Benchmark for D019 Fe3Sn (P63/mmc)

Net moment. Calculations give 1.643 μB/atom with PBEsol, 1.748 μB/atom with PBEsol+SOC, 1.965 μB/atom with SCAN, 1.636 μB/atom with LDA, 1.646 μB/atom with AM05, 1.734 μB/atom with WC, 2.176 μB/atom with HSE06, 1.775 μB/atom with BLYP, 1.742 μB/atom with OFR2, 1.995 μB/atom with r²SCAN, 1.995 μB/atom with r²SCAN+SOC, 1.729 μB/atom with PBE, 1.883 μB/atom with MS-PBEl and 1.96 μB/atom with SCAN+rVV10. In the lab it is 1.7 μB (saturation moment per atom, single crystal, 2 K, SQUID magnetometry).

Volume. Calculations give 14.17 Å³/atom with CHGNet 0.3.0 (machine-learned potential), 14.17 Å³/atom with r²SCAN, 13.19 Å³/atom with PBEsol, 13.87 Å³/atom with SCAN+rVV10, 14.8 Å³/atom with HSE06, 13.88 Å³/atom with SevenNet-0 (machine-learned potential), 13.97 Å³/atom with r²SCAN+rVV10, 13.93 Å³/atom with PBE, 12.71 Å³/atom with LDA, 13.42 Å³/atom with OFR2, 13.97 Å³/atom with SCAN, 13.89 Å³/atom with PET-OMat-S (machine-learned potential), 13.15 Å³/atom with AM05 and 14.17 Å³/atom with MACE-MPA-0 (machine-learned potential). Experiment gives 13.98 Å³/atom (diffraction).

Lattice constant c. Calculations give 4.349 Å with r²SCAN and 4.311 Å with PBE. Measurements give 4.36 Å (DO19).